Calculated properties

1. LaCuOSe in P4/nmm, (100) surface, 6.1 Å film: PBE+D3 ionization potential 3.28 eV
2. wurtzite AlP in P63mc, (10-10) surface, 10.0 Å film: MS2 ionization potential 5.95 eV
3. ordered Ga0.6Al0.4As0.2Sb0.8 (100) in Imm2, 8.6 Å film: DFT-LDA ionization potential 4.89 eV
4. zinc-blende GaP in F-43m, (110) surface, 5.8 Å film: GGA-PBEsol ionization potential 5.40 eV [lab value: ionisation energy 5.95 eV ((110) face)]
5. ordered GaTe0.5Se0.5 in P-3m1, 2D slab, 3 layers: HSE06@PBE (remark: doubtful) ionization potential 5.17 eV
6. ordered In0.5Ga0.5Sb (11-20) in P3m1, 4.4 Å film: DFT-LDA ionization potential 5.13 eV
7. CdHgTe2 in P3m1, (11-20) surface, 6.9 Å film: HSEsol ionization potential 5.84 eV
8. MgSn2O3 in C2/m, sheet, 1 layer: PBE+D3(BJ) ionization potential 4.86 eV
9. CaBiS2F in P4/nmm, 2D slab, 2 layers: r²SCAN+D3(BJ)-ATM ionization potential 5.03 eV
10. WMoS2Se2 in Pm, sheet, 2 layers: MS2 (remark: doubtful) ionization potential 4.58 eV
11. silver indium telluride AgInTe2 in R3m, (11-20) surface, 9.3 Å film: GGA-PBE ionization potential 5.01 eV
12. C in R-3, (10-11) surface, 13.4 Å film, hydrogen-capped: WC ionization potential 3.84 eV
13. gallium aluminum arsenide GaAl2As3 in Imm2, (010) surface, 12.1 Å film: PBE+D4 ionization potential 5.03 eV
14. cubic SrF2 (110) in Fm-3m, 6.1 Å film: GGA-PBE ionization potential 5.75 eV [lab value: SrF2 (Fm-3m): ionisation energy 10.96 eV (printed as work function, Fermi energy plus half the gap)]
15. ordered WTe0.25Se1.75, 2D slab: HSE06@PBE (remark: doubtful) ionization potential 4.96 eV
16. ordered CdS0.8Se0.2 (100) in Imm2, 6.2 Å film: GGA-PBEsol ionization potential 5.81 eV